Calculated properties

Crystal & Symmetry & System & Method & Remark & Result & experiment \\
\hline
3C-carborundum & F-43m & +2.4% uniaxial strain along [001] & RPBE & - & lowest q = 0 optical phonon frequency ν_opt (minus sign if imaginary) 754.8 cm⁻¹ & - \\
Al2 As3 In2 P1 & Pmm2 & - & MACE-MPA-0+D3(BJ) (machine-learned potential) & - & average volume per atom 24.7 Å³ per atom & - \\
PdPtGeSi & Pm & - & DFT-PBE & - & shortest Pt nearest-neighbour distance 2.429 angstrom; first-shell Pt bond distance (max.) 3.141 angstrom & - \\
CsCl-type YMg & - & - & DFT-PBEsol & - & ρ_calc 3.552 g/cm3; mean NN distance 3.251 angstrom; a-axis length 3.755 angstrom; Mg-site bond length averaged over the 8 nearest neighbours 3.251 angstrom & a = 3.796 Å (experiment quoted from Pearson's Handbook) \\
HfTiO4 & P21/m & - & DFT-PBEsol & - & ρ_calc 7.633 g/cm3; mean NN distance 1.970 angstrom; a-axis length 5.605 angstrom; unit-cell edge length b 3.340 angstrom; unit cell dimension c 7.182 angstrom; conventional unit-cell parameter β 110.0 degrees & HfTiO4 (Pbcn): density = 7.21 g/cm³ \\
Ga1 In1 N2 & P4/mmm & on the lattice of GaScN2 & PW91 & doubtful & electronic density of states near the Fermi level (within about 0.2 eV) 0.091 states/eV per atom & - \\
Sc6GaAlC2 & P4/mmm & - & DFT-PBEsol & - & E_f -0.67 eV atom⁻¹ & - \\
CuAu-ordered AlGaAs2 & - & - & HSE03 & - & calculated bandgap 1.71 eV & - \\
Al1 O6 Pb2 Ta1 & P4/mmm & - & SevenNet-l3i5 (machine-learned potential) & - & average volume per atom 12.6 Å³ per atom & - \\
Cd1 Cl4 Zn1 & C2/m & - & PBE+D3(BJ) & - & a-axis length 11.91 angstrom; unit-cell edge length b 3.693 angstrom; unit cell dimension c 6.457 angstrom; ρ_calc 3.807 g/cm3; mean NN distance 2.511 angstrom; conventional unit-cell parameter β 100.8 degrees & - \\
Nb4 Ru8 Ta1 Ti3 & P4mm & at 8 GPa & DFT-r2SCAN & - & calculated bandgap 0.00 eV & - \\
Ca1 Fe1 H6 Mg1 & F-43m & +1.5% biaxial strain in the (110) plane & DFT-PBE & without LO-TO splitting & highest optical phonon frequency at Γ 1804 cm⁻¹ & - \\
Cs2SnBr6 & Fm-3m & on the lattice of Cs2SnCl6 & HSEsol & - & calculated minimum direct energy gap 2.091 eV & - \\
O7 Sb2 Si1 & P6_3/m & - & PBEsol+D3 & doubtful & hole eff. mass (directional harmonic avg.) 3.387 m_e & - \\
Bi2VPO8 & I-4 & - & DFT-PBEsol & - & calculated bandgap 2.22 eV & - \\
Bi1 Rb1 Tl2 & Fm-3m & +1.6% biaxial strain in the (001) plane, other dimensions held & DFT-PBE & - & calculated bandgap 0.00 eV & - \\
Mo1 S1 Se1 & - & nanosheet, +2% biaxial strain in its plane & HSE06@PBE & - & calculated minimum direct energy gap 1.793 eV & - \\
C1 Ge3 Si2 Ta2 & Cmm2 & - & PET-MAD-S 1.6 (machine-learned potential) & without LO-TO splitting & highest optical phonon frequency at Γ 751 cm⁻¹ & - \\
Nb1 O6 Pb1 Sn1 Zr1 & Imm2 & +1.5% uniaxial strain along [100] & DFT-r2SCAN & - & a-axis length 5.878 angstrom; unit-cell edge length b 5.768 angstrom; unit cell dimension c 8.368 angstrom; ρ_calc 7.094 g/cm3; mean NN distance 2.080 angstrom; shortest Sn nearest-neighbour distance 2.381 angstrom & - \\
GaAlP2 & Cm & - & PBEsol+D3 & - & hole eff. mass (directional harmonic avg.) 0.342 m_e & - \\
AuAl & R-3m & - & DFT-r2SCAN & - & E_f -0.28 eV atom⁻¹ & AuAl (phase not stated): formation enthalpy = -77.4 kJ/mol (assumed ordered) \\
Al1 As2 Ga3 N2 & Cmm2 & - & DFT-PBEsol & - & electronic density of states near the Fermi level (within about 0.2 eV) 0.143 states/eV per atom & - \\
O4 Si1 Sn1 & C2 & - & PBE+D3(BJ) & - & m_e* 0.61 m_e & - \\
Cd2 Sb2 Sr1 & P-3m1 & - & DFT-PBEsol & - & average volume per atom 29.7 Å³ per atom & volume = 30.04 Å³/atom (diffraction) \\
SeO2 & Pmc21 & - & PBE+D3(BJ) & doubtful & m_e* 0.99 m_e & - \\
YScAlN3 & Imm2 & +2.4% uniaxial strain along [001] & DFT-PBE & - & calculated minimum direct energy gap 0.991 eV & - \\
CoAl5 & P2/m & -1% biaxial strain in the (001) plane & DFT-PBE & - & first-shell Co bond distance (max.) 2.810 angstrom; strain perpendicular to the (001) plane 0.897 % & - \\
rubidium tetrachloroplatinate(II) & P4/mmm & - & revPBE & - & E_f -1.35 eV atom⁻¹ & - \\
C2 Ga1 Mg1 Sc1 & P-4m2 & - & DFT-PBE & without LO-TO splitting & highest optical phonon frequency at Γ 503 cm⁻¹ & - \\
Hg1 S1 Te1 Zn1 & Pmm2 & +0.8% biaxial strain in the (001) plane & DFT-PBE & - & average volume per atom 28.1 Å³ per atom & - \\
WSeTe & - & sheet & DFT-HSE06 & - & calculated bandgap 1.82 eV & - \\
dilithium iron tetrachloride & Cmmm & - & r2SCAN+rVV10 & - & magnetic moment per atom 0.57 μ_B/atom & - \\